{"compound": "HfSnSSe3", "space_group": "No. 156", "system": "+1% equibiaxial strain in (0001)", "method": "MACE-MPA-0+D3(BJ) (machine-learned potential)", "strain energy Es [meV atom⁻¹]": 1.962, "mean in-plane stress (negative in compression) [GPa]": 1.250}
{"compound": "α-MoSi2", "space_group": "I4/mmm", "method": "PBEsol", "D(E) averaged from about 0.2 eV below to about 0.2 eV above EF [states/eV per atom]": 0.087}
{"compound": "BaCuO2", "space_group": "No. 63", "method": "r2SCAN", "D(E) averaged from about 0.2 eV below to about 0.2 eV above EF [states/eV per atom]": 0.167}
{"compound": "RuNiAl2", "space_group": "No. 123", "method": "RPBE", "cell volume per atom [Å³/atom]": 13}
{"compound": "WMoS4", "space_group": "No. 51", "method": "PBE+D3(BJ)", "directionally averaged hole effective mass (harmonic mean) [mₑ]": 0.688}
{"compound": "GaS", "system": "two-dimensional crystal, uniaxially strained in-plane by +1.6%, normal to a shortest lattice vector", "method": "PET-OMat-S (machine-learned potential)", "remark": "without LO-TO splitting", "top zone-centre optical mode [1/cm]": 342}
{"compound": "Li3Ti2SbO6", "space_group": "No. 12", "method": "MACE-MPA-0 (machine-learned potential)", "remark": "doubtful: it relaxed to a cell whose proportions differ from the given one's by over 8%", "VRH shear modulus G [GPa]": 37.99, "Young's modulus (Voigt–Reuss–Hill average) [GPa]": 102.8, "Poisson's ratio (Voigt–Reuss–Hill average)": 0.353, "longitudinal sound velocity vl (polycrystalline) [km/s]": 6.106, "isotropic aggregate VS [km/s]": 2.910, "Debye characteristic temperature from elastic data [K]": 447.7}
{"compound": "KTlTeCl6", "space_group": "No. 131", "system": "under 3 GPa pressure", "method": "GLLB-SC", "calculated energy band gap [eV]": 3.1}
{"compound": "Ni3Ag3Sn2", "space_group": "No. 6", "method": "PBE", "remark": "doubtful: it includes the strain energy of another functional's geometry", "formation energy [eV per atom]": 0.1}
{"compound": "Zn2NiO3", "space_group": "P-3m1", "method": "rigid-ion Morse (force field)", "cell volume per atom [Å³/atom]": 9}
{"compound": "AgLiNb2O6", "space_group": "No. 146", "method": "BLYP", "formation energy [eV per atom]": -2.5}
{"compound": "InTe", "space_group": "No. 187", "system": "+0.75% equibiaxial strain in (0001)", "method": "PBE+D3(BJ)", "cell volume per atom [Å³/atom]": 35, "observed": "unstrained InTe (Fm-3m): volume = 29.22 Å³/atom (diffraction)"}